Computed values

Within SevenNet-l3i5 (machine-learned potential), Br1 F1 Na1 in I4/mmm, No. 139 (remark: without LO-TO splitting) is found to have a highest Γ-point phonon frequency of 311 cm-1.

Within r2SCAN+rVV10, orthorhombic zinc silicon nitride is found to have a hole eff. mass (directional harmonic avg.) of 1.167 m_e.

Lu3Sc5Se (lutetium scandium selenide) in P-62m, No. 189 (constrained to the Lu3Sc5Te lattice) was studied in DFT-PBE, where its average DOS within approximately ±0.2 eV of the Fermi level equals 1.292 states/eV per atom.

Within PW91, tetracobalt nitride in Pm-3m, No. 221 is found to have a DOS(EF) of 1.584 states/eV per atom, a spin polarization around the Fermi energy of -82.81 % and a maximum spin magnetic moment on a single atom of 1.900 μ_B. As measured, Co4N (Pm-3m) has an ordered moment of 1.48 μB (film, for Co, 300 K, XMCD).

CaLi2Si2 (calcium lithium silicide) in I4/mmm, No. 139 (at 6 GPa) was studied in BLYP, where its computed band gap Eg equals 0.0 eV.

Within DFT-PBE, LuCoMnO4 (lutetium cobalt manganese oxide) in R3m, No. 160 ((0001) in-plane biaxial strain of -3%) is found to have an average DOS within approximately ±0.2 eV of the Fermi level of 0.180 states/eV per atom, a spin polarization around the Fermi energy of -63.22 %, a maximum spin magnetic moment on a single atom of 3.526 μ_B and a mean in-plane stress σ∥ (positive = tensile) of -7.827 GPa.

Within WC, Hf2Zn in I4/mmm is found to have an average DOS within approximately ±0.2 eV of the Fermi level of 0.747 states/eV per atom and an avg. Fermi velocity vF of 3.877 10⁵ m/s.

Al1 As2 B3 N2 in P3m1, No. 156 (constrained to the AlB3N2P2 lattice) was studied in DFT-PBEsol, where its computed band gap Eg equals 0.0 eV.